DFT results

Measurements on Si3N4 (P63/m) at ambient pressure find a volume of 10.39 Å³/atom (200 K, diffraction). Within DFT-r2SCAN, β-Si3N4 (5 GPa) is found to have an average volume per atom of 10 Å³/atom.

rhombohedral Al4HfZrC5 in No. 160 (under biaxial strain of +3% in the (0001) plane) was studied in SevenNet-0 (machine-learned potential), where its strain energy per atom equals 27.02 meV atom⁻¹ and its average in-plane stress (tensile positive) equals 11.25 GPa.